DFT results

Li2SiF6 (P312, #149) by HSE06, on the structure from r2SCAN0 => optical dielectric constant ε∞ calculated with HSE06 1.90
SrCdMn2O6 (C2221, #20) by r2SCAN+U => maximum on-site magnetic moment 2.55 μB, saturation magnetization 0.00 T, E(lowest non-FM order) − E(FM) -29 meV per magnetic atom
Nb2V2O7F5 (P1, #1) by r2SCAN+rVV10 => volume per atom 13 Å³ per atom
BaMgTe2 (I4/mcm, #140) by r2SCAN+rVV10 => volume per atom 33 Å³ per atom
SrV2O6 (C2/m, #12) by r2SCAN meta-GGA => volume per atom 15 Å³ per atom [experimental value: SrV2O6 (Pnma): volume 12.49 Å³/atom (diffraction)]
CdTe2 (Pa-3, #205) by r2SCAN meta-GGA => ρ 6.47 g/cc, energy relative to competing phases 65 meV/atom, cohesive energy 2.18 eV per atom
Rb3Lu(PO4)2 (P-3m1, #164) by r2SCAN meta-GGA => formation enthalpy -2.8 eV per atom
RaMo3Sb3 (P63/m, #176) by r2SCAN meta-GGA => ρ 7.54 g/cc, energy relative to competing phases 29 meV/atom, cohesive energy 4.05 eV per atom, DOS at the Fermi level 0.76 per eV per atom
Ta4ReSi3 (I4/mcm, #140) by r2SCAN meta-GGA => volume per atom 15 Å³ per atom
MgAl3SiAs5 (C2221, #20) by HSE06 hybrid DFT => calculated band gap 2.0 eV
KTeF7 (Fmm2, #42) by r2SCAN meta-GGA => ρ 2.79 g/cc, cohesive energy 3.37 eV per atom
K2CaMgP2 (Ibam, #72) by r2SCAN+rVV10 => volume per atom 28 Å³ per atom
CsCuCdSe2 (I-4m2) by r2SCAN+rVV10 => formation enthalpy -0.8 eV per atom
LiV2F6 (P42nm, #102) by PBE+U => net magnetization 0.6 μ_B/atom
Y2MgGe2 (P4/mbm) by r2SCAN meta-GGA => K0 78 GPa
LiBe2(BO3)Cl2 (R3, #146) by r2SCAN+rVV10 => ρ 1.88 g/cc, energy relative to competing phases 37 meV/atom, cohesive energy 5.47 eV per atom
Ni2Si (P-62m, #189) by DFT (PBE) => net magnetization 0.0 μ_B/atom
K3PdP2I (Cmmm, #65) by r2SCAN+rVV10 => volume per atom 30 Å³ per atom
ordered NiSb0.5P1.5 (Pc, #7) by r2SCAN meta-GGA => volume per atom 17 Å³ per atom
K2WBr6 (Fm-3m, #225) by DFT (PBE) => volume per atom 33 Å³ per atom
CaCdSi2O4(OH)4 (P1) by PBEsol, on the structure from r2SCAN+rVV10 => ε∞ (PBEsol) 3.17
TeO3 (R-3c, #167) by r2SCAN meta-GGA => calculated Eg^dir 1.98 eV
Li7Sn (Fm-3m, #225) by r2SCAN meta-GGA => ρ 1.83 g/cc, energy relative to competing phases 84 meV/atom, cohesive energy 1.96 eV per atom, DOS at the Fermi level 0.36 per eV per atom
TaNb2Bi3 (Cmme, #67) by DFT (PBE) => ρ 10.80 g/cc, energy relative to competing phases 40 meV/atom, cohesive energy 4.91 eV per atom, DOS at the Fermi level 0.77 per eV per atom